crystal	symmetry	system	method	remark	result	measured
Ca2Eu2As2O	Cmm2, No. 35	2:2 superlattice	HSE12s	doubtful	computed band gap 1.23 eV	-
CuPt-type PtAg	-	-	r²SCAN	-	density of states within about 0.4 eV of the Fermi level 0.395 states/eV per atom	-
MgAs2	I4_122, No. 98	-	PBEsol	-	energy of formation -0.30 eV/atom	-
Mo2B3	Cmcm	-	r²SCAN	-	density of states within about 0.4 eV of the Fermi level 0.405 states/eV per atom	-
BaSrAg4Al2	Amm2, No. 38	1:1 superlattice	PET-OMat-S (machine-learned potential)	-	bulk modulus 35 GPa	-
lautite (CuAsS)	-	-	MS2	-	density of states within about 0.4 eV of the Fermi level 0.072 states/eV per atom	-
Ru2NiPt8Au	Pmm2, No. 25	1:1 superlattice	r²SCAN	doubtful	energy of formation 0.06 eV/atom	-
TaNbNi3	P2_1/m, No. 11	2:2 superlattice	r²SCAN	-	volume 13.5 Å³/atom	-
Yb2PdPtSb2	P-4m2	1 + 1 superlattice	r²SCAN	-	bulk modulus 89 GPa	-
TiCd	P4/nmm, No. 129	-	HSE06	-	computed band gap 0.00 eV	-
hcp Sn	P63/mmc	-	HSE06	-	computed band gap 0.00 eV	Sn (α): band gap 0.0 eV (300 K, direct)
MoNi3	P6_3/mmc, No. 194	-	LDA	-	density of states within about 0.4 eV of the Fermi level 1.089 states/eV per atom	-
Rb4ZnCdPbSn	Cm, No. 8	-	PBEsol	-	energy of formation -0.14 eV/atom	-
Po3Bi2	-	sheet	LDA	-	computed smallest direct gap 0.520 eV	-
tetragonal BaTiO3	P4mm	-	mBEEF	-	volume 13.1 Å³/atom	volume 12.86 Å³/atom (diffraction)
In2Cu5Ir5	P2/m	1 + 1 superlattice	r²SCAN	-	density of states within about 0.4 eV of the Fermi level 1.050 states/eV per atom	-
Ba6SnGeO2	Pmma, No. 51	2:2 superlattice	SevenNet-l3i5 (machine-learned potential)	-	energy of formation -1.36 eV/atom	-
CdHgC2N4	R-3m	1 + 1 superlattice	PET-MAD-S 1.6 (machine-learned potential)	-	elastic constant C11 101.7 GPa; elastic constant C12 68.07 GPa; elastic constant C13 76.94 GPa; elastic constant C33 220.3 GPa; elastic constant C44 -11.38 GPa	-
MgHgCd2Se4	P2221	2 + 2 superlattice	PBEsol	-	hole mass (harmonic mean over directions) 0.170 m_e	-
CoPdMnNi	P3m1, No. 156	3:3 superlattice	SevenNet-l3i5 (machine-learned potential)	-	energy of formation 0.10 eV/atom	-
AlGaSSe2	Pmm2	2 + 2 superlattice	PBEsol+D3(BJ)	doubtful: it includes the strain energy of another functional's geometry	energy of formation -0.68 eV/atom	-
hcp titanium	-	-	HSE06	-	computed band gap 0.00 eV	band gap 0 eV (a metal, no gap)
Hf3Pt2Ni	P21/m	-	SevenNet-l3i5 (machine-learned potential)	-	volume 18.0 Å³/atom	-
Y4AgAuMg2	P4/nmm	2 + 2 superlattice	MS-PBEl	-	density of states within about 0.4 eV of the Fermi level 0.863 states/eV per atom	-
Zr6Ga2CN	Amm2	2 + 2 superlattice	PBEsol	-	volume 17.0 Å³/atom	-
KNaCu2Te2	P-3m1, No. 164	-	LC-ωPBE	-	computed band gap 6.32 eV	-
SiP (silicon phosphide)	-	two-dimensional structure	HSEsol	-	computed smallest direct gap 2.987 eV	-
Nb2Cd3Ir3	R-3m	1 + 1 superlattice	PET-OMat-S (machine-learned potential)	-	bulk modulus 172 GPa	-
Na4SiGeO6	Cm, No. 8	2:2 superlattice	PBEsol+D3	doubtful: it includes the strain energy of another functional's geometry	energy of formation -2.12 eV/atom	-
Ga2AlInSe2S2	P3m1, No. 156	1:1 superlattice	SevenNet-0+D3(BJ) (machine-learned potential)	-	bulk modulus 27 GPa	-
TiCuAu	P6/mmm	1 + 1 superlattice	PET-OMat-S (machine-learned potential)	-	energy of formation -0.18 eV/atom	-
VWIr4	P2/c, No. 13	2:2 superlattice	r²SCAN+D3(BJ)	-	density of states within about 0.4 eV of the Fermi level 0.849 states/eV per atom	-